Calculated properties

Q: What does PBE give for WFe₂Al (space group #139)?
A: The magnetic moment is 0.00 μB per atom.

Task: estimate the PBE result for Y₂Sc₂InN₅ (space group #160).
Answer: calculated band gap 0.60 eV

Task: estimate the HSE06@PBE result for Hf2SiN4 (space group I-42d).
Answer: calculated smallest direct gap 2.914 eV

Task: estimate the PBEsol result for GaAlO₃ (space group #148) (at a pressure of 4.5 GPa).
Answer: calculated smallest direct gap 4.391 eV
In experiments on GaAlO3 (alloy, R-3c), the band gap is 6.45 eV (film, XPS energy-loss onset).

Q: What does GLLB-SC give for BaPbTi₂O₆ (space group #225)?
A: The hole mass (harmonic mean over directions) is 0.995 m_e.

Task: estimate the r2SCAN result for Cs₂TiF₆ (cesium hexafluorotitanate) (space group #164) (uniaxial [1-100] strain of -1.2%).
Answer: volume 18.3 Å³ per atom
In experiments on unstrained Cs2TiF6 (P-3m1), the volume is 18.59 Å³/atom (295 K, diffraction).

Task: estimate the SevenNet-l3i5 (machine-learned potential) result for Mn₆ZnGeC₂ (space group #123).
Answer: elastic constant C44 55.97 GPa

Task: estimate the PET-OMat-S (machine-learned potential) result for rock-salt SiC (space group Fm-3m).
Answer: energy relative to the P63mc (form 1) structure 754.0 meV/atom